## VPtTe4 [P2/m], +2.4% biaxial strain in the (001) plane
PBEsol results
longest center-to-vertex distance in the V coordination polyhedron: 2.719 Å
out-of-plane strain ε$_{⊥}$ for the (001) orientation: -2.505 %

## 2H-gold
EAM (force field) results
K$_{0}$: 169 GPa
measured: Au (Fm-3m): bulk modulus 165 GPa (typical value)

## IrPtSi2 [P21/m], +1% biaxial strain in the (010) plane
revPBE results
calculated energy gap: 0.00 eV

## orthorhombic LiTa$_{2}$O$_{5}$ [Pmmn, #59], keeping the LiV$_{2}$O$_{5}$ lattice
HSEsol results
calculated energy gap: 0.00 eV

## hexagonal CoFe [P$\bar{6}$m2, #187]
PBE results
volume: 11.4 Å³ per atom
measured: CoFe (Pm-3m): volume 11.66 Å³/atom (diffraction)

## tetragonal Ta$_{5}$Co$_{4}$P$_{4}$ [I4/m, #87]
PBE results
net magnetic moment μ: 0.00 μ_B/atom

## fluorite titanium dioxide [Fm$\bar{3}$m, #225]
WC results
volume: 9.2 Å³ per atom
measured: TiO2 (P42/mnm): volume 10.41 Å³/atom (diffraction)

## 3C-SiC [F-43m], +0.75% biaxial strain in the (110) plane
EDIP (force field) results
total energy per atom referenced to zero strain: 1.787 meV per atom
average in-plane stress (σ$_{xx}$ + σ$_{yy}$)/2 (tensile > 0): 3.657 GPa

## orthorhombic CuZr [Cmcm, #63], (100) in-plane biaxial strain of +1.5%
optB86b-vdW results
calculated energy gap: 0.00 eV

## tetragonal ZnSbAsO [P4/nmm, #129], 3 GPa
r2SCAN results
unit cell dimension a: 3.860 Å
lattice parameter c: 8.835 Å
density ρ: 7.016 g/cm3
mean distance to the closest neighbouring atom: 2.388 Å
shortest O–neighbor distance in the first coordination shell: 2.260 Å
longest center-to-vertex distance in the O coordination polyhedron: 2.260 Å

## Sn5Ge7 [C2], +3% biaxial strain in the (010) plane, other dimensions held
MACE-MPA-0 (machine-learned potential) results
total energy per atom referenced to zero strain: 11.80 meV per atom
average in-plane stress (σ$_{xx}$ + σ$_{yy}$)/2 (tensile > 0): 2.307 GPa

## monoclinic Pt$_{3}$Se$_{4}$Te$_{2}$ [C2/m, #12], 1.5 GPa
PBE results
unit cell dimension a: 6.731 Å
unit-cell parameter b: 11.65 Å
lattice parameter c: 5.119 Å
density ρ: 9.564 g/cm3
mean distance to the closest neighbouring atom: 2.580 Å
shortest Pt–neighbor distance in the first coordination shell: 2.553 Å